Computed values

Compound; Symmetry; Method; Result; lab value
IrS2 (iridium disulphide); Pnma, #62; optB88-vdW; "lattice constant a 20.106 Å; lattice constant b 3.610 Å; lattice constant c 5.697 Å"; a = 19.791, b = 3.567, c = 5.624 Å (diffraction, on the paper's own axes)
La3Si2; P4/mbm, #127; LDA; "lattice constant a 7.770 Å; lattice constant c 4.325 Å"; a = 7.87, c = 4.5 Å